C2H6OSe (P-1): calculated and measured properties

### Volume
| source | value | notes |
|---|---|---|
| r2SCAN+D4 | 9.64 Å³/atom | calculated |
| r2SCAN+rVV10 | 9.44 Å³/atom | calculated |
| expt. | 10.06 Å³/atom | 173 K, diffraction |